Simulation summary

- alpha-PbO2-type zinc(II) fluoride: HSE06 theoretical band gap 6.3 eV [experimental value: ZnF2 (P42/mnm): band gap = 7.0 eV]
- Na3ScCl6 (space group P21/c): HSE06 theoretical smallest direct gap 5.64 eV
- zinc-blende copper monochloride (space group F-43m): r²SCAN+rVV10 bulk modulus B 61 GPa [experimental value: bulk modulus = 39.3 GPa (sphalerite)]
- antifluorite dimagnesium germanide (space group Fm-3m): HSE06 theoretical smallest direct gap 1.79 eV, theoretical fundamental gap including spin–orbit effects 0.44 eV [experimental value: smallest direct gap = 1.64 eV, band gap = 0.74 eV (extrapolated to 0 K)]
- Mn12Fe17 (space group I-43m): r2SCAN magnetic moment per atom 1.6 μB/atom
- K<sub>3</sub>OCl (space group Pnma): r2SCAN G-modulus 10 GPa, Young's modulus of elasticity 27 GPa
- GeVO4 (space group I41md): spin-polarised G₀W₀@HSE06 (with r²SCAN+U's spin-orbit coupling added) energy separation between spin-up and spin-down conduction band minima from one-shot GW on HSE06 with spin-orbit interaction 0.00 eV, SOC-corrected G₀W₀ bandgap (HSE06 starting point) 3.12 eV, energy of the lowest unoccupied d state above the CBM (G0W0 on HSE06, with SOC) 0.00 eV
- silver chromium diselenide (space group R3m): r2SCAN magnetic moment per atom 0.0 μB/atom [experimental value: saturation moment per atom = 0.7 μB (hexagonal delafossite-type, polar R3m, single crystal, in a saturating field, pulsed-field magnetization)]
- CaGa<sub>2</sub>GeN<sub>4</sub> (space group I-42m): HSE06 theoretical band gap 2.8 eV
- Rb<sub>2</sub>HgSnSe<sub>4</sub>(1 1 0) (space group I-42m): r2SCAN (remark: may be polar) surface energy γ 0.7 J/m^2
- Ba2InSbS5 (space group Pnma), (210) surface: r²SCAN+rVV10 surface energy γ 0.4 J/m^2
- Cd<sub>2</sub>MnTe<sub>3</sub>(1 1 0) (space group I-4m2): r2SCAN surface energy γ 0.4 J/m^2
- BiInO3 (space group Pnma): r²SCAN+rVV10 volumetric mass density 9.08 g/cm^3, decomposition energy (negative if stable) 23 meV/atom, cohesive energy per atom 4.35 eV/atom
- RbMg<sub>4</sub>Sn<sub>3</sub>(0 0 1) (space group P4/mmm): r2SCAN surface energy γ 0.6 J/m^2
- Ti<sub>3</sub>CAs (space group Cmcm): the RPA on the bulk modulus (on r²SCAN's orbitals) RPA bulk modulus 164 GPa
- Fe<sub>5</sub>Ir<sub>7</sub>(0 1 0) (space group Cmmm): r2SCAN work function 4.7 eV